DFT results

PBEsol gives a Mo dopant on an Ir site (MoIr) in Cu3Au-type Ir3Ti (site fraction 1/24) a density of states N(E) averaged over approximately E_F ± 0.4 eV of 0.752 states/eV per atom.
PET-OMat-S (machine-learned potential) predicts that neutral C in an interstitial position (C_i) in EuGe2-type BaSi2 (supercell of 27 atoms, under silicon-rich conditions) has a defect formation energy of 2.27 eV.
MGGAC gives an Al5Ru6W(010) slab (Cmmm, #65) (6.3 Å thick film) an E_vac − E_F of 4.77 eV.
PBEsol predicts that an AlIn2N3(11-20) slab (P-3m1, #164) (4.7 Å thick film) has a surface energy of 1.98 J/m2.
HSE06 gives Al4Si (I4/m, #87) (remark: doubtful: it includes the strain energy of another functional's geometry) a formation energy per atom of 0.11 eV/atom.
HSEsol predicts that Th3P4-type As4Th3 has a theoretical max. energy gap near E_F of 0.638 eV and a theoretical ε(lowest unoccupied) − ε(highest occupied) of 0.638 eV. Experimentally, As4Th3 (I-43d) has a band gap of 0.43 eV (experimental value quoted from the Gmelin handbook).
PBEsol gives MoNb2Ni (P4/mmm, #123) a mean atomic volume of 15.2 Å3/atom.
r2SCAN gives a Ta dopant on a Ti site (TaTi) in D022 Al3Ti (site fraction 1/9) a density of states N(E) averaged over approximately E_F ± 0.4 eV of 0.387 states/eV per atom.
LDA gives the neutral Ge vacancy (VGe) in Cu2GeHgSe2Te2 (Fmm2, #42) (32-atom simulation cell, with respect to the elemental phases) (remark: doubtful: it includes the strain energy of another functional's geometry) a defect formation energy of 1.88 eV.
PBEsol predicts that a (110) film of Al4CoIr5 (~8 Å thick, outermost Co replaced by Ni) has a density of states N(E) averaged over approximately E_F ± 0.2 eV of 0.722 states/eV per atom, a spin polarization near the Fermi level of -14.83 % and a maximum site-projected spin moment of 1.940 Bohr magnetons.
optB88-vdW gives a Ge2Ir2La(100) slab (P4/nmm, #129) (6.4 Å thick film) (remark: doubtful: it includes the strain energy of another functional's geometry) a surface energy of 1.39 J/m2.
AM05 gives Rh3In2S2 (R-3m) a density of states N(E) averaged over approximately E_F ± 0.4 eV of 0.436 states/eV per atom.
PBEsol gives an AlNi(11-20) slab (P3m1, #156) (4.1 Å thick film) an average distance from each atom to its closest neighbor of 2.363 Å, a vertical distance between the film's topmost and bottommost nuclei of 2.945 Å and a shortest interatomic distance d_min of 2.302 Å.
PBEsol gives CoCuPdSn (P3m1, #156) a mean atomic volume of 15.8 Å3/atom.
rVV10 predicts that Mo2NbVSe8 (Pmm2) has a magnetic moment per atom of 0.05 μ_B/atom.
HISS gives an AlIn4PSb4(100) slab (Imm2, #44) (8.9 Å thick film) a theoretical E_g (direct) of 1.598 eV.
PBEsol predicts that In2GaNSb2 (P3m1) has a formation energy per atom of 0.20 eV/atom.
PBEsol predicts that a Pt dopant on an Ir site (PtIr) (next to 12 Ir) in CrIr7 (Fm-3m, #225) (site fraction 1/28) (remark: doubtful) has a total magnetization of the cell of 5.213 Bohr magnetons.
HSE06 gives a Bi dopant on a Ni site (BiNi) in spinel GeNi2O4 (site fraction 1/8) (remark: doubtful: the moment doesn't fit the electron count, so bands are partly filled on this k-mesh) a theoretical max. energy gap near E_F of 2.882 eV, a theoretical ε(lowest unoccupied) − ε(highest occupied) of 0.000 eV, a total magnetization of the cell of 13.5 Bohr magnetons and a maximum site-projected spin moment of 1.697 Bohr magnetons.
r2SCAN+SOC predicts that a BRh6Zn5(001) slab (Immm, #71) (12.2 Å thick film) has a surface energy of 1.74 J/m2.
r2SCAN+D3(BJ) predicts that a neutral S-on-As antisite defect (SAs) in AsS (C2/m, #12) (supercell of 36 atoms, under arsenic-rich conditions) (remark: doubtful: it relaxed to a cell whose proportions differ from the given one's by over 8%) has a defect formation energy of 1.82 eV.
r2SCAN+D3(BJ) gives an As dopant on a N site (AsN) (next to 1 P) in N3PZn2 (Cmc21, #36) (site fraction 1/18) a ΔE_sub of 3.54 eV.
HSE06 gives an As3GeInZn(010) slab (Cm, #8) (6.1 Å thick film) an ionization potential of 5.31 eV.
MS0 gives a PtSSn(100) slab (Pca21, #29) (15.3 Å thick film) an electron affinity (EA) of 4.64 eV.
PBEsol gives Chevrel-phase EuMo6Se8 an a-axis lattice constant of 9.374 Å and a unit-cell parameter c of 11.94 Å. Experiment gives EuMo6Se8 (R-3) a = 9.51, c = 12 Å (rhombohedral, hexagonal axes).
r2SCAN predicts that TaMoSSe3 (P3m1) has a density of states N(E) averaged over approximately E_F ± 0.4 eV of 0.336 states/eV per atom.
optB86b-vdW predicts that a Ni dopant on a Co site (NiCo) (14-fold site) in Al6Co5 (C2/m, #12) (site fraction 1/15) has a density of states N(E) averaged over approximately E_F ± 0.4 eV of 0.461 states/eV per atom.
MACE-MPA-0 (machine-learned potential) gives La4Zn4SiGe3 (C2) a mean atomic volume of 23.2 Å3/atom.
WC predicts that a neutral Ag-on-Rh antisite defect (AgRh) (site 2 of 3) in AgRh4Sn3Sr2 (P-4m2, #115) (30-atom host supercell) has a density of states N(E) averaged over approximately E_F ± 0.4 eV of 0.535 states/eV per atom.
LDA gives a Li6S2Se(101) slab (I4/mmm, #139) (15.8 Å thick film) an electron affinity (EA) of 2.06 eV.
PET-OMat-S (machine-learned potential) gives Ge3Mg3Pd2Ru (P-62m, #189) a formation energy per atom of -0.47 eV/atom.
r2SCAN predicts that the neutral Pd vacancy (VPd) in Ge6Pd4Sc5 (C2/m, #12) (30-atom host supercell) has a density of states N(E) averaged over approximately E_F ± 0.4 eV of 0.324 states/eV per atom.